First-principles data

I substituting for Te in a sheet of BiSbSe2Te (14.3% I) was studied in PBE+D3 (remark: doubtful), where its net magnetic moment of the simulation cell (spin only) equals 0.001 Bohr magnetons and its maximum local spin moment equals 0.000 Bohr magnetons.

The (001) surface of rock-salt RbCl in Fm-3m (10.0 Å film) was studied in MACE-MPA-0 (machine-learned potential), where its surface energy per unit area equals 0.13 J/m^2.

Within PBE+D3(BJ), LiBiBr4 in #12 is found to have an average interlayer distance d of 6.343 Å.

cubic ZrC was studied in r2SCAN+D3(BJ)-ATM, where its νH equals 0.202, its isotropic aggregate VP equals 8.419 km/s, its polycrystalline shear wave velocity equals 5.146 km/s and its θD from the mean sound velocity equals 719.8 K. In the lab, it shows a Poisson's ratio of 0.2, a longitudinal speed of sound of 8.24 km/s (298 K) and a Debye temperature of 649 K (calorimetric, per gram-atom basis, average or preferred value, low-temperature heat capacity).

The (11-20) surface plane of L1₁-ordered PtCu (5.5 Å film) was studied in LDA, where its work function equals 5.42 eV.

Within PBEsol, KNaBi8O12I2 in Immm is found to have a mean Na–neighbor distance (12 nearest neighbors) of 3.429 Å.

The (010) surface plane of Hf2ZrTiN4 in #12 (7.9 Å film) was studied in r²SCAN, where its work function equals 3.35 eV.

Within PBE, the (0001) surface plane of KMo3Te3 in #176 (11.4 Å film) (remark: doubtful: it includes the strain energy of another functional's geometry) is found to have a surface energy per unit area of 0.74 J/m^2.

Within PBE, a thin film exposing the (11-20) face of InBP2 (about 7 Å thick (on the ordered crystal's own axes), with Sb for the outermost P) is found to have an ionisation energy of 4.61 eV.

Within r2SCAN+rVV10, the V_Ta× defect in TaMoS2Se2 in #187 (under -3% of biaxial strain in the (0001) plane (on the ordered crystal's own axes), 24-atom cell) is found to have a mean density of states in a window of roughly ±0.4 eV centred on EF of 0.206 states/eV per atom.

Within r²SCAN, a neutral Sb vacancy in zinc-blende InSb in F-43m (32-atom cell) is found to have a mean outward relaxation of the nearest neighbours around the defect of -0.349 Å and a max. displacement of host atoms of 0.349 Å.

As substituting for Si (next to 1 Si and 3 Sn) in SnSi2 in P-3m1 (1 in 16) was studied in PET-MAD-S 1.6 (machine-learned potential), where its energy of substitution equals -0.21 eV.

The (10-10) surface of Ga3PAs2 in P63mc (3.4 Å film) was studied in HSE06@PBE, where its calculated minimum direct band gap equals 2.616 eV.

A neutral C vacancy (next to 2 Si and 2 Sn) in SnSi4C5 in Imm2 (30-atom cell) was studied in TPSS, where its net magnetic moment of the simulation cell (spin only) equals 1.946 Bohr magnetons and its maximum local spin moment equals 0.189 Bohr magnetons.

Within r²SCAN, Li4AlGa3O8 in P1 is found to have a mean Al–neighbor distance (4 nearest neighbors) of 1.770 Å.

Within PBEsol, NaLiNb2O6 in #146 is found to have a lattice constant a of 5.335 Å, a lattice parameter c of 13.80 Å, a D_calc of 4.565 g cm⁻³, an avg. NN distance rNN of 1.957 Å and a mean Nb–neighbor distance (6 nearest neighbors) of 1.997 Å.